Q: What does optB88-vdW give for rhombohedral Ca₂RhPt₃ (space group No. 166)?
A: The lowest optical-branch frequency at the BZ center (negative for an imaginary mode) is 61.45 cm-1.

Q: What does HSE06 hybrid DFT give for tetragonal HfTiAl₂ (space group No. 123) (+1.5% shear, axes [001] and [110])?
A: The lowest optical-branch frequency at the BZ center (negative for an imaginary mode) is 217.0 cm-1.

Q: What does rVV10 give for ScBiSb2Se2Te4 (space group Pm) (+1% biaxial strain in the (010) plane)?
A: The lowest optical-branch frequency at the BZ center (negative for an imaginary mode) is 37.13 cm-1.

Q: What does PET-OMat-S (machine-learned potential) give for SrCdSi (space group P63/mmc) (on the lattice of SrZnSi)?
A: The lowest optical-branch frequency at the BZ center (negative for an imaginary mode) is 75.28 cm-1.

Task: estimate the r2SCAN meta-GGA result for cubic Mg₆ZrO₈ (space group No. 225).
Answer: lowest optical-branch frequency at the BZ center (negative for an imaginary mode) 159.9 cm-1, ⟨ε_∞⟩ 3.194, directionally averaged long-wavelength refractive index 1.787 and birefringence (n_e − n_o) 0.000

Task: estimate the DFT (PBEsol) result for orthorhombic Ba₂Zn₄AlGaPb₂ (space group No. 38).
Answer: lowest optical-branch frequency at the BZ center (negative for an imaginary mode) 15.17 cm-1

Q: What does MACE-MPA-0 (machine-learned potential) give for AuInSb2 (space group P4mm) (remark: doubtful: it relaxed to a cell whose proportions differ from the given one's by over 8%)?
A: The lowest optical-branch frequency at the BZ center (negative for an imaginary mode) is -45.20 cm-1.

Measurements on unstrained LuTaO4 (M'-type fergusonite, P2/a, P2/c) find an electronic permittivity of 4.18 (ceramic, 300 K, infrared reflectivity fit).
Task: estimate the DFT (PBEsol) result for M'-type LuTaO₄ (+1.2% (100) biaxial strain).
Answer: lowest optical-branch frequency at the BZ center (negative for an imaginary mode) 86.25 cm-1, ⟨ε_∞⟩ 4.775 and directionally averaged long-wavelength refractive index 2.185

Task: estimate the WC result for trigonal BaLuO₆Br (space group No. 149).
Answer: lowest optical-branch frequency at the BZ center (negative for an imaginary mode) -28.18 cm-1

Q: What does HSE06+D3(BJ) give for HfS2 (space group P63mc)?
A: The lowest optical-branch frequency at the BZ center (negative for an imaginary mode) is 23.74 cm-1.

Q: What does r2SCAN meta-GGA give for tetragonal LiBa₄CuC₂O₁₀ (space group No. 121) (+1.5% [100] uniaxial strain, lateral dimensions fixed)?
A: The lowest optical-branch frequency at the BZ center (negative for an imaginary mode) is 42.13 cm-1.

Q: What does DFT (PBEsol) give for tetragonal Li₂InGaS₄ (space group No. 82)?
A: The lowest optical-branch frequency at the BZ center (negative for an imaginary mode) is 94.93 cm-1, the ⟨ε_∞⟩ is 5.091, the directionally averaged long-wavelength refractive index is 2.256 and the birefringence (n_e − n_o) is 0.073.

Task: estimate the PET-OMAD-S (machine-learned potential) result for Al4BAs5 (space group R3m).
Answer: lowest optical-branch frequency at the BZ center (negative for an imaginary mode) 49.41 cm-1

Q: What does r2SCAN meta-GGA give for tetragonal Ca₂GeSiN₄ (space group No. 82)?
A: The lowest optical-branch frequency at the BZ center (negative for an imaginary mode) is 147.4 cm-1, the ⟨ε_∞⟩ is 4.910, the directionally averaged long-wavelength refractive index is 2.216 and the birefringence (n_e − n_o) is -0.052.

Task: estimate the DFT (PBEsol) result for WNi3Zn2 (space group P4/mmm).
Answer: lowest optical-branch frequency at the BZ center (negative for an imaginary mode) 95.84 cm-1

Task: estimate the r2SCAN meta-GGA result for Pb3Sn2SeTe4 (space group I4mm) (+1.2% uniaxial strain along [100]).
Answer: lowest optical-branch frequency at the BZ center (negative for an imaginary mode) -47.26 cm-1

Task: estimate the HSE06 hybrid DFT result for Sc2CuPd (space group Fm-3m).
Answer: lowest optical-branch frequency at the BZ center (negative for an imaginary mode) 76.42 cm-1

Task: estimate the DFT-LDA result for NbS2 (space group P63/mmc).
Answer: lowest optical-branch frequency at the BZ center (negative for an imaginary mode) 30.51 cm-1

Task: estimate the HSE06 hybrid DFT result for tetragonal SnAgSb (space group No. 129).
Answer: lowest optical-branch frequency at the BZ center (negative for an imaginary mode) 34.64 cm-1

Task: estimate the r2SCAN+D3(BJ) result for BaSr4N2O2 (space group C2/m).
Answer: lowest optical-branch frequency at the BZ center (negative for an imaginary mode) 45.25 cm-1

Task: estimate the DFT (PBEsol) result for AlGeO3 (space group P-31m).
Answer: lowest optical-branch frequency at the BZ center (negative for an imaginary mode) 191.8 cm-1, ⟨ε_∞⟩ 3.588, directionally averaged long-wavelength refractive index 1.894 and birefringence (n_e − n_o) 0.107

Q: What does PET-MAD-S 1.6 (machine-learned potential) give for rhombohedral CsBrCl₂ (space group No. 166)?
A: The lowest optical-branch frequency at the BZ center (negative for an imaginary mode) is 56.42 cm-1.

Q: What does r2SCAN+D3(BJ) give for 1T-HfSe₂ (space group No. 164) (+2.4% shear, axes [11̄00] and [112̄0])?
A: The lowest optical-branch frequency at the BZ center (negative for an imaginary mode) is 103.6 cm-1, the mean phonon thermal conductivity κ_ph at a temperature of 300 K is 8.614 W m-1 K-1, the phonon thermal conductivity perpendicular to the c-axis at 300 K is 11.82 W m-1 K-1, the κ_L,c(300 K) is 2.203 W m-1 K-1 and the average lattice thermal conductivity of the isotopically pure crystal at 300 K is 8.707 W m-1 K-1.

Q: What does r2SCAN meta-GGA give for alpha-SnS (space group Pnma)?
A: The lowest optical-branch frequency at the BZ center (negative for an imaginary mode) is 38.20 cm-1.